Crystal, Space group, Case, Theory, Result, lab value
K2MgH4, I4/mmm, "(100) surface, 10.0 Å film", DFT-PBEsol, surface energy per unit area 0.39 J m⁻², -
ordered Cd0.5Zn0.5S, Cm, "(010) surface, film thickness 9.8 Å", BEEF-vdW, computed band gap 1.94 eV, -
LaPtAs, P63/mmc, "neutral lanthanum vacancy (V_La) (site 1 of 2), relative to the pure elements, supercell of 36 atoms", PET-OMAD-S (machine-learned potential), E_f 4.57 eV, -
Hf4ZnN3, P63/mmc, "cobalt dopant on a zinc site (Co_Zn), 1 of 6 replaced", SevenNet-l3i5 (machine-learned potential), energy of substitution 0.60 eV, -
ordered In0.5Ga0.5As0.5Sb0.5, P2221, "(110) surface, film thickness 13.0 Å", PBEsol+D3(BJ), E_vac − E_CBM 4.01 eV, -
vanadium diselenide (VSe2), P63/mmc, "two-dimensional (2D) nanosheet, 1L", DFT-r2SCAN, work function Φ 5.28 eV, "VSe2 (P-3m1): work function 5 eV (film, 1 layer, 300 K, synchrotron photoemission)"
ordered Mg0.75Zn0.25Ga, P-1, "neutral antisite zinc on the gallium sublattice (Zn_Ga), calculated in a cell of 32 atoms", HSEsol, electronic DOS in a window of about ±0.4 eV centered on the Fermi energy 0.295 states/eV per atom, -
Hf2NbMo3, R-3m, "zirconium dopant on a hafnium site (Zr_Hf), 1 of 8 replaced", DFT-PBEsol, electronic DOS in a window of about ±0.4 eV centered on the Fermi energy 0.712 states/eV per atom, -